DFT results

DFT (PBEsol) run on ordered Si0.5Sn0.5 (P-6m2), ε_biax = +2.25% in the (0001) plane finished: average volume per atom = 27.8 Å³ per atom
MACE-MPA-0 (machine-learned potential) run on C54 TiSi2 (Fddd), -2% biaxial strain in the (001) plane finished: average volume per atom = 13.5 Å³ per atom; vs experimental value: unstrained TiSi2 (Fddd): volume 14.14 Å³/atom (diffraction)
DFT (PBE) run on rock-salt MgS (Fm-3m) finished: average volume per atom = 17.8 Å³ per atom; vs experimental value: volume 17.61 Å³/atom (diffraction)
GFN1-xTB (tight binding) run on cubic InP (F-43m), [001] axis strained uniaxially by +1.5% finished: average volume per atom = 26.8 Å³ per atom; vs experimental value: unstrained InP (F-43m): volume 25.41 Å³/atom (diffraction)